DFT results

monoclinic Bi$_2$Ba$_2$O$_2$S$_3$ in C2/m, -1.5% (100) biaxial strain by r²SCAN0 => calculated smallest direct gap 3.238 eV
beta-cobalt pyroarsenate in C2/m, 10 GPa by PBEsol+DMFT => largest lasting moment of a d shell in the paramagnet 2.878 μB, largest instantaneous moment of a d shell 2.901 μB
orthorhombic Pb$_2$Y in Cmcm, +1.5% (100) biaxial strain, out-of-plane dimension fixed by DFT (PBEsol) (remark: without LO-TO splitting) => highest zone-center phonon frequency 145 cm-1
trigonal Ti$_3$S$_3$SeTe$_2$ in P31m by r²SCAN+D3(BJ)-ATM => density of states within about 0.2 eV of the Fermi level 0.331 states/eV per atom
trigonal ordered Hg$_{0.125}$Zn$_{0.875}$Te in P3m1 by r2SCAN meta-GGA => hole mass (harmonic mean over directions) 0.302 m_e
tetragonal PtTa in P4/nmm, +1.5% (100) biaxial strain by r2SCAN meta-GGA => volume 17 Å³/atom
KBiF4 in #141 by DFT-LDA (remark: doubtful: it includes the strain energy of another functional's geometry) => formation energy -2.8 eV/atom
cubic PtCa$_4$ in Pm$\bar{3}$m by HSE06 hybrid DFT (remark: without LO-TO splitting) => highest zone-center phonon frequency 208 cm-1
AgCuZnGeS4 in I-4 by HSE06 hybrid DFT => mean electron effective mass 0.20 m_e
monoclinic Be$_2$F$_3$I in Cm by HSE06+D3 => volume 20 Å³/atom
orthorhombic BiCoSe in Pmn2$_1$, constrained to the CoBiTe lattice by r2SCAN meta-GGA (remark: without LO-TO splitting) => highest zone-center phonon frequency 200 cm-1
ZrTi2Se6 in R-3, +4.5% biaxial strain in the (0001) plane by optB88-vdW (remark: without LO-TO splitting) => highest zone-center phonon frequency 239 cm-1
MgZn3O4 in I-42m, -0.5% uniaxial strain along [100] by r2SCAN meta-GGA => calculated band gap 1.8 eV; vs experiment: Mg0.25Zn0.75O (alloy, wurtzite, P63mc): band gap 3.8 eV (film, 300 K, optical absorption)
tetragonal Ti$_2$Si in P4/nmm by HSE06 hybrid DFT => calculated band gap 0.0 eV
tetragonal AuPt$_4$ in I4/m by DFT-LDA => density of states within about 0.4 eV of the Fermi level 1.273 states/eV per atom
tetragonal hafnium diphosphide (HfP$_2$) in P4/nmm by HSE06 hybrid DFT => bulk modulus 142 GPa
PdCo3GeSi3 in R3 by r2SCAN meta-GGA => density 7.769 g/cm³, mean distance to the nearest neighbour 2.340 Å, lattice constant a 6.380 Å, lattice constant c 8.006 Å, mean distance from the Pd site to its 13 nearest neighbours 2.624 Å
monoclinic Fe$_2$CaI$_6$ in C2/m by r2SCAN meta-GGA => net magnetic moment 0.9 μB/atom
tetragonal AgPt$_4$Pd$_4$ in I4/mmm by HSE06 hybrid DFT => density of states within about 0.4 eV of the Fermi level 0.870 states/eV per atom, energy of mixing from Pt8Ag and Pd8Ag in the I4/mmm structure -22.45 meV/atom
hexagonal W$_2$P$_3$ in P6$_3$/mmc by optPBE-vdW => density of states within about 0.2 eV of the Fermi level 0.756 states/eV per atom
cubic RhNa$_2$ in Fm$\bar{3}$m, 4 GPa by DFT-LDA (remark: doubtful; without LO-TO splitting) => highest zone-center phonon frequency 211 cm-1
HfGeO4 in I41/amd by DFT (PBEsol) => volume 11 Å³/atom; vs experiment: HfGeO4 (I41/a): volume 10.34 Å³/atom (diffraction)
monoclinic ZrLi$_2$KCsS$_4$ in P2 by r²SCAN+SOC => calculated smallest direct gap 3.442 eV
tetragonal AlTlS$_2$ in I$\bar{4}$m2 by r2SCAN meta-GGA (remark: without LO-TO splitting) => highest zone-center phonon frequency 466 cm-1
cubic AlPtRuMg in F$\bar{4}$3m by DFT (PBEsol) => formation energy -0.7 eV/atom
rhombohedral RhNiF$_6$ in R$\bar{3}$, +1.2% (0001) biaxial strain by DFT-LDA => net magnetic moment 0.3 μB/atom
In4Se3S in R3m by DFT-LDA => volume 27 Å³/atom
tetragonal MgBa$_2$Se$_2$Cl$_2$ in I4/mmm, constrained to the Ba$_2$MgS$_2$Cl$_2$ lattice by r2SCAN meta-GGA (remark: without LO-TO splitting) => highest zone-center phonon frequency 389 cm-1
trigonal RhLiS$_2$ in P$\bar{3}$m1 by PET-OMAD-S (machine-learned potential) => elastic constant C44 21.84 GPa, Poisson's ratio (Hill average) 0.298, longitudinal speed of sound in a polycrystal 5.005 km/s, transverse speed of sound in a polycrystal 2.685 km/s, elastic Debye temperature 359.3 K
TaNbTiSi6 in P2 by DFT (PBEsol) => volume 14 Å³/atom
KInF2Cl2 in P4/mmm by mBJ => onset of strong absorption (10 per μm) 7.097 eV, reflectance at 589 nm 3.441 %, refractive index at 589 nm 1.456, extinction coefficient at 589 nm 0.000, refractive index at 193 nm 1.679, extinction coefficient at 193 nm 0.051
trigonal calcium chloride (CaCl$_2$) in P$\bar{3}$m1 by r²SCAN+D3(BJ) => volume 28 Å³/atom; vs experiment: CaCl2 (Pnnm): volume 28.09 Å³/atom (diffraction)